DFT results

| formula | space group | system | functional | mean atomic volume [Å^3/atom] | experiment |
|---|---|---|---|---|---|
| CdHgSSe | R3m, no. 160 | +2.4% uniaxial strain along [0001] | DFT (PBEsol) | 27 | - |
| InAlAs2 | P4/mmm, no. 123 | - | PET-OMat-S (machine-learned potential) | 21 | - |
| GeBi2Te4 | R-3m, no. 166 | - | GFN1-xTB (tight binding) | 28 | volume 29.61 Å³/atom (diffraction) |
| Ni4GeSi3 | P21, no. 4 | - | MACE-MPA-0 (machine-learned potential) | 12 | - |
| Cu2O | Pn-3m | - | DFT (PBEsol) | 13 | volume 12.97 Å³/atom (diffraction) |
| Cu2ClBr | Amm2, no. 38 | - | PET-MAD-S 1.6 (machine-learned potential) | 18 | - |
| FeNiP2Br2 | Pm, no. 6 | at 6 GPa | DFT (LDA) | 15 | - |
| SiIn | Pm-3m, no. 221 | - | PET-MAD-S 1.6 (machine-learned potential) | 21 | - |
| WC | P63mc | +1% biaxial strain in the (0001) plane | DFT (r2SCAN) | 13 | unstrained WC (P-6m2): volume 10.38 Å³/atom (300 K, diffraction) |
| HfTi3Si4 | Pm, no. 6 | -1.5% biaxial strain in the (001) plane | DFT (r2SCAN) | 15 | - |
| Au4In7Sb | Amm2, no. 38 | at 3 GPa | DFT (LDA) | 22 | - |
| B2 rhodium aluminide | Pm-3m, no. 221 | at 12 GPa | DFT (PBEsol) | 13 | - |